formula, space group, functional, bulk modulus [GPa], measured
Br3Cs2I3Mg2, P-6m2, PET-OMat-S (machine-learned potential), 10, -
Na4H3F, Pm-3m, r2SCAN+D3(BJ), 32, -
ZnO (zinc monoxide), F-43m, LDA, 161, "ZnO (wurtzite (B4), P63mc): bulk modulus = 144 GPa (ultrasonic pulse technique)"
vacancy-ordered double perovskite rubidium hexachlorostannate(IV), -, GGA-PBE, 10, -
chalcopyrite zinc silicon diphosphide, I-42d, LDA, 99, bulk modulus = 97.5 GPa (powder)
As3In5Sb2, I-4m2, PET-OMAD-S (machine-learned potential), 47, -
In2PSb, P3m1, PET-OMat-S+D3(BJ) (machine-learned potential), 49, -
Pb4TeSe3, Pm-3m, GFN1-xTB (tight binding), 98, -
Si4Ge3C, P-43m, GGA-PBEsol, 100, -
ZnSiO3 (zinc metasilicate), R3c, GGA-PBEsol, 249, "ZnSiO3 (ilmenite): bulk modulus = 216 GPa (K' assumed 4, static compression XRD)"
HfZr2CN2, Immm, SevenNet-l3i5 (machine-learned potential), 231, -
HfN2Zr, Pmma, MACE-MPA-0 (machine-learned potential), 251, -
Al2In2PSb3, Pmm2, GGA-PBEsol, 53, -
Pt (platinum), -, optB88-vdW, 245, "bulk modulus = 273 GPa (300 K, isothermal, fitted with high-temperature data, X-ray diffraction compression)"
BiMnO3 (bismuth manganese trioxide), R3c, GGA-PBEsol, 130, -
GeNi2Si, P21/m, PET-OMat-S (machine-learned potential), 146, -